First-principles data

crystal	symmetry	case	theory	remark	result	measured
copper nickel oxide (CuNi2O4)	Fd-3m, No. 227	(001)-plane biaxial strain: +1.6%, cell clamped out of plane	DFT (PBEsol)	-	calculated band gap 0.0 eV	-
molybdenum sulfide (MoS2)	-	two-dimensional (2D) nanosheet, under an in-plane biaxial strain of +2.4%	DFT (PBE)	without LO-TO splitting	top optical phonon 446 cm⁻¹	-
InAl	R-3m	at 2 GPa	DFT (PBE)	-	density of states within about 0.2 eV of the Fermi level 0.431 states/eV per atom; mean Fermi velocity 13.72 10⁵ m/s	-
tungsten sulfide (WS2)	-	two-dimensional (2D) nanosheet, uniaxially strained in-plane by +2%, normal to a shortest lattice vector	DFT (PBEsol)	without LO-TO splitting	top optical phonon 434 cm⁻¹	-
W3Re	P2/m	-1% biaxial strain in the (001) plane	EAM (force field)	-	energy relative to the unstrained cell 9.338 meV/atom; mean in-plane stress, positive in tension -10.64 GPa	-
Zn3SSe2	Cmc2_1, No. 36	-3% equibiaxial strain in (100)	DFT (PBEsol)	-	hole mass (harmonic mean over directions) 0.351 m_e; energy relative to the unstrained cell 15.12 meV/atom; mean in-plane stress, positive in tension -3.505 GPa	-
PrBi2O4I	P4/mmm, No. 123	[100] axis strained uniaxially by -0.5%	DFT (PBEsol)	-	net moment 0.2 μB per atom	-
intermetallic GaAlBi2	R3m, No. 160	-	DFT (PBEsol)	-	volume 32 Å³ per atom	-
HfSi5N8	I-4	on the lattice of GeSi5N8	TPSS	-	calculated band gap 3.7 eV	-
β-Ti3Au	-	-	r2SCAN meta-GGA	-	volume 16 Å³ per atom	volume = 16.54 Å³/atom (diffraction)
gallium aluminum antimonide (Ga2AlSb3)	Cm, No. 8	Cm atomic arrangement	DFT (PBEsol)	-	energy of formation -0.1 eV per atom	-
rock-salt NbC	Fm-3m	+0.75% biaxial strain in the (001) plane	DFT (PBE)	without LO-TO splitting	top optical phonon 531 cm⁻¹	unstrained NbC (Fm-3m): zone-centre TO phonon = 17 THz, or 567 cm⁻¹ (zone-centre optical mode, TO and LO not distinguished)